Computed values

Calculations on a neutral missing O atom (v_O) (site 3 of 8) in Ag2Te3Mo3O16 (space group C2, #5) (24-atom cell) with HSE06 (remark: doubtful) yield a calculated width of the largest electronic gap close to EF of 2.095 eV. Measurements on undoped Ag2Te3Mo3O16 (C2) find a band gap of 2.85 eV. With HSE12, we obtain for Mg2CdZn2O5 (space group I-4m2, #119) a calculated width of the largest electronic gap close to EF of 3.202 eV and a calculated E_gap (HOMO-LUMO) of 3.202 eV. Calculations on Ni substituting for B in Ca3BPO3 (space group P63/mmc) (1 in 6) with DSH yield a calculated width of the largest electronic gap close to EF of 2.654 eV, a calculated E_gap (HOMO-LUMO) of 0.000 eV, a total magnetization of the cell of 3 μ_B and a highest spin moment of any atom of 1.763 μ_B. Calculations on a Mg-for-Zn substitution (Mg_Zn) in CuZn2P2O8 (space group P-1, #2) (1 in 4) with DD-r2SCANH (remark: doubtful) yield a calculated width of the largest electronic gap close to EF of 5.696 eV. Calculations on Ga6AlN7 (space group R3m, #160) with HSE06 yield a calculated width of the largest electronic gap close to EF of 3.235 eV and a calculated E_gap (HOMO-LUMO) of 3.235 eV. With SCAN+rVV10, we obtain for C40 CrSi2 (space group P6222) a calculated width of the largest electronic gap close to EF of 0.643 eV and a calculated E_gap (HOMO-LUMO) of 0.643 eV. In experiments on CrSi2 (P6222), the band gap is 0.35 eV. With PBEsol, we obtain for a Cu-for-Si substitution (Cu_Si) in chalcopyrite MgSiAs2 (1 in 10) a calculated width of the largest electronic gap close to EF of 0.576 eV and a calculated E_gap (HOMO-LUMO) of 0.000 eV. When undoped MgSiAs2 (I-42d) is measured, the band gap is 1.83 eV. With HSE12s, we obtain for Sn2Pt2SSe7 (space group P1) a calculated width of the largest electronic gap close to EF of 0.993 eV and a calculated E_gap (HOMO-LUMO) of 0.993 eV. Calculations on BiInO3 (space group Pnma) with HISS yield a calculated width of the largest electronic gap close to EF of 4.377 eV and a calculated E_gap (HOMO-LUMO) of 4.377 eV. Calculations on chalcopyrite CdSiAs2 (space group I-42d, #122) with r2SCAN+D3(BJ)-ATM yield a calculated width of the largest electronic gap close to EF of 1.176 eV and a calculated E_gap (HOMO-LUMO) of 1.176 eV. Experiment gives it a band gap of 1.6 eV (chalcopyrite, 298 K). Calculations on a Pd-for-Rh substitution (Pd_Rh) in RhTeBr (space group P3m1, #156) (1 in 9) with HSE06 yield a calculated width of the largest electronic gap close to EF of 0.726 eV and a calculated E_gap (HOMO-LUMO) of 0.000 eV. With optB86b-vdW, we obtain for a Sn-for-Mg substitution (Sn_Mg) (6-fold site) in Mg2Mo3O8 (space group P6_3mc, #186) (1 in 4) (remark: doubtful: a label or description may not fit the structure that was computed) a calculated width of the largest electronic gap close to EF of 0.498 eV and a calculated E_gap (HOMO-LUMO) of 0.000 eV. With GW (G0W0 from PBEsol), we obtain for rock-salt CaO (space group Fm-3m, #225) a calculated width of the largest electronic gap close to EF of 5.877 eV and a calculated E_gap (HOMO-LUMO) of 5.877 eV. As measured, it has a band gap of 6.9 eV (rocksalt). With HSE06, we obtain for a Sn-for-Sb substitution (Sn_Sb) (site 3 of 3) in Al8As5Sb3 (space group P1, #1) (1 in 6) (remark: doubtful) a calculated width of the largest electronic gap close to EF of 0.832 eV. Calculations on Si-I with evGW0@r2SCAN yield a calculated width of the largest electronic gap close to EF of 1.028 eV and a calculated E_gap (HOMO-LUMO) of 1.028 eV. Experimentally, it has a band gap of 1.12 eV (cubic, 298 K). With r2SCAN+rVV10, we obtain for alpha-SrSiO3 (space group C2/c) a calculated width of the largest electronic gap close to EF of 5.250 eV and a calculated E_gap (HOMO-LUMO) of 5.250 eV. With HSE12, we obtain for a Bi-for-Ag substitution (Bi_Ag) in 3R-AgInO2 (1 in 7) a calculated width of the largest electronic gap close to EF of 0.996 eV, a calculated E_gap (HOMO-LUMO) of 0.855 eV and a total magnetization of the cell of 2 μ_B. As measured, undoped AgInO2 (α, delafossite, R-3m) has a band gap of 1.92 eV. With HSE06, we obtain for a Ta-for-Zr substitution (Ta_Zr) in ZrGeO4 (space group C2/c, #15) (1 in 4) a calculated width of the largest electronic gap close to EF of 3.692 eV, a calculated E_gap (HOMO-LUMO) of 1.826 eV, a total magnetization of the cell of 1 μ_B and a highest spin moment of any atom of 0.769 μ_B. With DD-RSH-CAM, we obtain for ScInF4 (space group C2/c, #15) a calculated width of the largest electronic gap close to EF of 4.819 eV and a calculated E_gap (HOMO-LUMO) of 4.819 eV. With GW (G0W0 from r2SCAN), we obtain for 1T-HfSe2 a calculated width of the largest electronic gap close to EF of 1.099 eV and a calculated E_gap (HOMO-LUMO) of 1.099 eV. Experiment gives it a band gap of 1.13 eV (CdI2 type, indirect, optical absorption). With PBEsol, we obtain for a F-for-O substitution (F_O) (3-fold site) in Hf3TiO8 (space group P-43m, #215) (1 in 16) a calculated width of the largest electronic gap close to EF of 3.690 eV and a calculated E_gap (HOMO-LUMO) of 0.000 eV. With DD-r2SCANH, we obtain for Pb substituting for Al in Y2InAlN4 (space group Pm) (1 in 4) (remark: doubtful) a calculated width of the largest electronic gap close to EF of 0.805 eV. With HSE06, we obtain for Gd3BiO7 (space group Cmcm, #63) a calculated width of the largest electronic gap close to EF of 2.401 eV, a calculated E_gap (HOMO-LUMO) of 2.401 eV and a highest spin moment of any atom of 6.952 μ_B. Calculations on Fe substituting for Zn in ZnN6 (space group C2) (1 in 4) with r2SCAN yield a calculated width of the largest electronic gap close to EF of 1.386 eV and a calculated E_gap (HOMO-LUMO) of 1.042 eV.